Simulation summary

Within DFT-HSE06, Rb2S4SnTh [P2/m] is found to have a calculated largest energy gap near the Fermi level of 2.023 eV and a calculated HOMO-LUMO gap of 2.023 eV.

Within RS-DDH, Na on the Ag site (NaAg) in Ag2MgSiTe4 [I-42m] (1 in 8) is found to have a calculated largest energy gap near the Fermi level of 1.347 eV and a calculated HOMO-LUMO gap of 1.347 eV.

GaIn3N6Sc2 [Cm] was studied in DFT-PBEsol, where its calculated largest energy gap near the Fermi level equals 1.117 eV and its calculated HOMO-LUMO gap equals 1.117 eV.

In4P3Sb [Pmm2] was studied in DFT-HSE06, where its calculated largest energy gap near the Fermi level equals 0.553 eV and its calculated HOMO-LUMO gap equals 0.553 eV.

Cu on the Cd site (CuCd) in CdMg3O4 [Pmn21] (1 in 4) was studied in DD-PBE0 (remark: doubtful), where its calculated largest energy gap near the Fermi level equals 4.876 eV.

In the lab, Sn3O4 (P21/c) shows a band gap of 2.46 eV (powder, nanostructure, UV-vis diffuse reflectance). Within r²SCAN+D3(BJ)-ATM, Li on the Sn site (LiSn) (3-fold site) in tritin tetroxide (Sn3O4) [P21/c] (16.7% Li) is found to have a calculated largest energy gap near the Fermi level of 1.851 eV and a calculated HOMO-LUMO gap of 0.000 eV.

Within DFT-HSE06, Se on the S site (SeS) (5-fold site) in sodium trithiophosphate (Na3POS3) [Cmc21] (8.33% Se) is found to have a calculated largest energy gap near the Fermi level of 3.873 eV and a calculated HOMO-LUMO gap of 3.873 eV.

Within DFT-HSE06, Pb substituting for Ag in Ag2HgSnS2Te2 [Fmm2] (1 in 8) is found to have a calculated largest energy gap near the Fermi level of 0.355 eV and a calculated HOMO-LUMO gap of 0.000 eV.